Simulation summary

| Formula | Symmetry | System | Method | Remark | Result | experiment |
|---|---|---|---|---|---|---|
| VPt2SSe5 | Cm | sheet, 2 layers | r2SCAN | - | magnetic moment 0.1 Bohr magnetons per atom | - |
| monoclinic ordered Zr0.5Ti0.5Se2 | C2/m | neutral Se vacancy (VSe) (next to 2 Ti and 1 Zr), 36-site supercell | LDA | - | average DOS within approximately ±0.4 eV of the Fermi level 0.413 states/eV per atom | - |
| Hf5Te4 | I4/m | - | optB88-vdW | - | average DOS within approximately ±0.4 eV of the Fermi level 0.595 states/eV per atom | - |
| tetragonal SiSe2 | I-42d | - | MACE-MPA-0 (machine-learned potential) | - | polycrystalline shear modulus in the Voigt-Reuss-Hill approximation 14.45 GPa; aggregate Young's modulus Y (VRH) 35.84 GPa; elastic tensor component C11 42.32 GPa; elastic tensor component C12 1.82 GPa; elastic tensor component C13 21.26 GPa; elastic tensor component C33 41.24 GPa | - |
| chalcopyrite CdSnAs2 | - | Ga at the Sn position (GaSn), site fraction 1/8 | r2SCAN | - | energy of substitution 0.1 eV | - |
| pyrite-type MgTe2 | - | - | PET-OMat-S (machine-learned potential) | - | V/N 30 A^3/atom | volume = 28.89 Å³/atom (diffraction) |
| monoclinic CoFCl | P21/m | two-dimensional structure, layer number N = 1 | PBEsol+DMFT | - | highest long-lived on-site d-electron moment in the paramagnetic (PM) phase 2.910 Bohr magnetons; max. d-shell μ_inst 2.925 Bohr magnetons | - |
| scheelite-type ScVO4 | I41/a | Ta substituting for V, 1 in 8 | r2SCAN | - | unit cell dimension a 4.877 Å; unit-cell edge length c 10.60 Å; mean dopant-site bond length (CN = 4) 1.868 Å; volumetric strain based on volume per atom 0.859 % | - |
| tetragonal FeCoNi3(110) surface | I4mm | film thickness 6.9 Å | LDA | doubtful: it includes the strain energy of another functional's geometry | surface formation energy 2.9 J/m² | - |
| In2Ga2S5Se | C2 | (100) surface, 4.6 Å film | LDA | - | valence band maximum below the vacuum level 6.1 eV | - |
| Fe | Fm-3m | (111) surface, 5.9 Å film | r2SCAN | - | average DOS within approximately ±0.2 eV of the Fermi level 1.153 states/eV per atom; spin polarization P close to the Fermi level -72.38 % | - |
| 4H-ZnS | P63mc | C at the S position (CS) (site 1 of 2), site fraction 1/16 | r2SCAN+D3(BJ)-ATM | doubtful: the moment doesn't fit the electron count, so bands are partly filled on this k-mesh | total magnetic moment per cell 1.748 Bohr magnetons; largest on-site spin moment 0.751 Bohr magnetons | - |
| InGa2AlAs4 | I-42m | Pb substituting for Ga, 1 in 10 | r2SCAN | - | unit cell dimension a 5.824 Å; unit-cell edge length c 11.63 Å; mean dopant-site bond length (CN = 4) 2.765 Å; volumetric strain based on volume per atom 2.297 % | - |
| monoclinic RbZnI3(001) surface | C2/m | film thickness 11.7 Å | LDA | doubtful: it includes the strain energy of another functional's geometry | surface formation energy 0.1 J/m² | - |
| trigonal Sc2ZrN3 | P-3m1 | Pb at the Zr position (PbZr), site fraction 1/4 | PBEsol | - | energy of substitution 7.6 eV | - |
| MgZnSe2 | Pmc21 | - | HSE06 | - | formation energy -1.1 eV per atom | - |